Simulation summary

According to HSE06, Sn2OF2 (space group P21/m) has a theoretical least direct gap of 3.50 eV.

According to HSE06, F5In4Li (space group I4/m) has a theoretical least direct gap of 1.29 eV.

According to HSE06, chalcopyrite AgAlS2 has a theoretical least direct gap of 3.15 eV, a density of 3.86 g/cm³ and an energy above competing phases of -93 meV/atom. When AgAlS2 (I-42d) is measured, the band gap is 3.13 eV (single crystal, room-temperature gap) and the density is 3.94 g/cm³ (chalcopyrite).

According to HSE06, Ag3CsS4Ti (space group P-43m) has a theoretical least direct gap of 3.16 eV.

At the HSE06 level, MgCdSn2O6 (space group R3) shows a theoretical least direct gap of 3.25 eV, a density of 6.54 g/cm³ and an energy above competing phases of 47 meV/atom.

At the HSE06 level, F3NO (space group P63mc) shows a theoretical least direct gap of 7.73 eV.

According to HSE06, KS2Ta (space group P63/mmc) has a theoretical least direct gap of 1.77 eV.

At the HSE06 level, AsB2Ca3H9 (space group P21) shows a theoretical least direct gap of 2.57 eV.

At the r²SCAN+rVV10 level, B2F2O3Pb (space group P31m) shows a theoretical least direct gap of 6.09 eV.

At the HSE06 level, MoO3·2H2O (space group P1) shows a theoretical least direct gap of 4.52 eV.

At the HSE06 level, Ba2HgO3 (space group Immm) shows a theoretical least direct gap of 1.15 eV.

According to HSE06, BBe2CaN3 (space group Amm2) has a theoretical least direct gap of 3.19 eV.

At the HSE06 level, GaInSrTe4 (space group I-4) shows a theoretical least direct gap of 2.04 eV and a density of 5.19 g/cm³.

At the r2SCAN level, AcCdCuSe3 (space group Cmcm) shows a theoretical least direct gap of 1.23 eV.

At the r²SCAN+U level, bartelkeite (PbFeGe3O7(OH)2·H2O) shows a theoretical least direct gap of 2.69 eV.

At the r2SCAN level, Cu2InCrS4 (space group Cm) shows a theoretical least direct gap of 0.97 eV.

According to r2SCAN, Na2MgSi (space group P63/mmc) has a theoretical least direct gap of 0.52 eV.

According to HSE06, cotunnite-type SnCl2 (space group Pnma) has a theoretical least direct gap of 4.16 eV. Experiment gives SnCl2 (Pnma) a band gap of 3.9 eV (300 K, diffuse reflectance).

According to HSE06, scheelite-type O4PbW (space group I41/a) has a theoretical least direct gap of 4.44 eV. In the lab, it shows an optical gap of 3.8 eV (Urbach fit of room-temperature absorption edge).

According to HSE06, CuMnSe2Tl (space group I-4m2) has a theoretical least direct gap of 1.97 eV and a theoretical band gap with spin-orbit coupling of 1.68 eV.

At the HSE06 level, monoclinic GaAlO3 (space group C2/m) shows a theoretical least direct gap of 5.20 eV. Experiment gives GaAlO3 (alloy, R-3c) a band gap of 6.45 eV (film, XPS energy-loss onset).

According to r²SCAN+rVV10, Cl6Cs2InLi (space group Fm-3m) has a theoretical least direct gap of 3.53 eV.

At the HSE06 level, CCuLiN2 (space group Pccm) shows a theoretical least direct gap of 3.76 eV.

At the HSE06 level, Lu6O12W (space group R-3) shows a theoretical least direct gap of 4.42 eV.

At the r²SCAN+rVV10 level, ISSb (space group F-43m) shows a theoretical least direct gap of 1.83 eV. Measurements on ISSb (phase not stated) find a smallest direct gap of 2.03 eV (thermoabsorption).

At the HSE06 level, BrScSe (space group Pmmn) shows a theoretical least direct gap of 2.44 eV.

At the HSE06 level, AlInTe3 (space group Cc) shows a theoretical least direct gap of 1.84 eV and a theoretical band gap with spin-orbit coupling of 1.61 eV.

According to HSE06, Br2CdSb2 (space group P-3m1) has a theoretical least direct gap of 1.31 eV.

At the HSE06 level, BiB3S6 (space group R3) shows a theoretical least direct gap of 3.08 eV and a theoretical band gap with spin-orbit coupling of 2.59 eV.

According to HSE06, O5Tl4W (space group P-1) has a theoretical least direct gap of 2.36 eV, a theoretical band gap with spin-orbit coupling of 2.14 eV, a density of 8.96 g/cm³ and an energy above competing phases of 55 meV/atom.

According to HSE06, K2ZnCl4 (space group Pnma) has a theoretical least direct gap of 5.96 eV.

At the HSE06 level, B2K2O7Sb2 (space group P-3m1) shows a theoretical least direct gap of 4.34 eV.